Calculated properties

tetragonal gadolinium dicarbide by GGA-PBEsol -> volume 13.9 Å^3/atom
CrB-type PrNi by optB88-vdW -> volume 22.2 Å^3/atom [experimental value: volume = 22.06 Å³/atom (diffraction)]
monoclinic NaV2O4 (C2/c, no. 15) by BEEF-vdW -> volume 12.1 Å^3/atom [experimental value: volume = 11.58 Å³/atom (293 K, diffraction)]
CsCl-type LuPd (Pm-3m) by LAK -> volume 21.0 Å^3/atom [experimental value: volume = 19.91 Å³/atom (diffraction)]
half-Heusler HfPdSn (F-43m) by vdW-DF3-opt2 -> volume 21.0 Å^3/atom [experimental value: volume = 20.83 Å³/atom (diffraction)]
MnP-type platinum monogermanide (Pnma, no. 62) by r²SCAN+rVV10 -> volume 16.2 Å^3/atom [experimental value: volume = 16.08 Å³/atom (diffraction)]
tetragonal triuranium silicide by BLYP -> volume 20.9 Å^3/atom [experimental value: volume = 19.77 Å³/atom (diffraction)]
orthorhombic KV2O4(IO3)3 (Ima2, no. 46) by vdW-DF-cx -> volume 14.5 Å^3/atom [experimental value: volume = 15.30 Å³/atom (293 K, diffraction)]